Simulation summary

* W2Nb5 (space group R-3m, rhombohedral): BEEF-vdW volume 17.5 Å³ per atom
* NbIr5 (space group Cmmm): HSE12s volume 14.3 Å³ per atom
* Sn6SSe3Te2 (space group Pmm2, orthorhombic): SOGGA volume 26.9 Å³ per atom
* ScNbO4 (scandium niobate) (space group Cmc2_1, orthorhombic), (001) in-plane biaxial strain of +2.4%: GGA-PBEsol volume 13.0 Å³ per atom
* ZrWSi (space group Ima2): WC volume 16.4 Å³ per atom
* RbAgS (space group P-6m2, hexagonal): SCAN+rVV10 volume 26.4 Å³ per atom
* NbSiSb (space group P4/nmm, tetragonal): PET-MAD-S 1.6 (machine-learned potential) volume 18.3 Å³ per atom
* GaAlPAs (space group R3m, rhombohedral), uniaxial strain ∥ [0001]: -2%: PET-MAD-S 1.6+D3(BJ) (machine-learned potential) volume 21.0 Å³ per atom
* IrN2 (space group P21/c), +0.75% uniaxial strain along [100]: r²SCAN volume 9.2 Å³ per atom
* Zr3Se4Te2 (space group P3m1, trigonal): optPBE-vdW volume 28.4 Å³ per atom
* Ba4Au2AsP (space group P2/m, monoclinic): r2SCAN+D3(BJ)-ATM volume 36.7 Å³ per atom
* HfZrZn2 (space group P4mm): LAK volume 19.3 Å³ per atom
* NaCl-type cadmium sulfide: GGA-PBEsol volume 19.7 Å³ per atom; vs measured: CdS (F-43m): volume = 24.81 Å³/atom (diffraction)
* SrZnSO5 (space group C2/c, monoclinic): GGA-PBEsol volume 10.9 Å³ per atom
* Si4CGe3 (space group P-4m2, tetragonal): r2SCAN-L volume 18.1 Å³ per atom
* MgAg2SnS4 (space group P-42m, tetragonal), (001) in-plane biaxial strain of -2%: r2SCAN+D3(BJ)-ATM volume 23.2 Å³ per atom
* Zr2S4Br3Cl (space group P1, triclinic): rVV10 volume 25.9 Å³ per atom
* CsCl2 (space group I4/mmm, tetragonal): r2SCAN+D4 volume 38.5 Å³ per atom
* Fr2NbSeCl5 (space group I4mm, tetragonal), uniaxial strain ∥ [001]: +1.5%: PET-MAD-S 1.6 (machine-learned potential) volume 32.0 Å³ per atom
* SrCuGe3 (space group I4mm, tetragonal): GGA-PBEsol volume 19.5 Å³ per atom
* Fe3Ge (space group Fm-3m), -1.2% uniaxial strain along [111]: r2SCAN+rVV10 volume 11.7 Å³ per atom; vs measured: unstrained Fe3Ge (P63/mmc): volume = 12.21 Å³/atom (diffraction)
* B4NAs3 (space group Pmm2, orthorhombic): GGA-PBEsol volume 11.4 Å³ per atom
* TaCu3 (space group Fm-3m, cubic): PET-MAD-S 1.6 (machine-learned potential) volume 13.2 Å³ per atom
* Sc6Ir3NiPd2 (space group Cmmm): TM volume 16.8 Å³ per atom